PBEsol+D3(BJ) run on RbNaS (#129), +1% uniaxial strain along [001] finished: energy relative to the unstrained cell = 0.198 meV/atom, uniaxial stress, positive in tension = 0.296 GPa
DFT-PBEsol run on MnCo2Sn (#123) finished: volume = 12.9 Å³ per atom; vs measured: MnCo2Sn (Fm-3m): volume 13.57 Å³/atom (diffraction)
DFT-PBEsol run on Bi4O7 (P-1), +2% biaxial strain in the (001) plane, other dimensions held finished: lowest optical phonon at the zone centre (negative if imaginary) = 37.54 cm⁻¹
DFT-PBEsol run on cinnabar-type HgSe finished: volume = 25.4 Å³ per atom; vs measured: HgSe (F-43m): volume 28.07 Å³/atom (diffraction)
r²SCAN+D4 run on Si4Se7S (#156) finished: hole mass (harmonic mean over directions) = 0.401 m_e, energy of mixing from SiS2 and SiSe2 in the P-3m1 structure = 7.403 meV/atom
DFT-r2SCAN run on W2CuCS2 (#156) finished: resistivity times mean free path, ρλ (along c) = 39.10 10⁻¹⁶ Ω m²
DFT-HSE06 run on Tl2MnSnTe4 (I-42m) finished: largest spin moment on one atom = 4.481 μB
rev-vdW-DF2 run on Sb2Se2Te (R-3m), -1% uniaxial strain along [0001] finished: lattice constant a = 4.168 Å, lattice constant c = 28.70 Å, density = 6.104 g/cm³, mean distance to the nearest neighbour = 2.906 Å, shortest distance from Sb to its first shell of neighbours = 2.840 Å, longest distance from Sb to its first shell of neighbours = 3.166 Å; vs measured: unstrained Sb2Se2Te (tetradymite type, R-3m): a = 4.105 Å
DFT-PBEsol run on CaGe (#63), on the lattice of CaSn finished: lowest optical phonon at the zone centre (negative if imaginary) = 77.83 cm⁻¹
optB88-vdW run on SrMg2Cu2 (#139) finished: calculated band gap = 0.00 eV
rVV10 run on SrCu4P2 (#166) finished: formation energy = -0.37 eV per atom
DFT-HSE06 run on Cu2CdGeSSe3 (#8), at 4 GPa finished: calculated band gap = 1.24 eV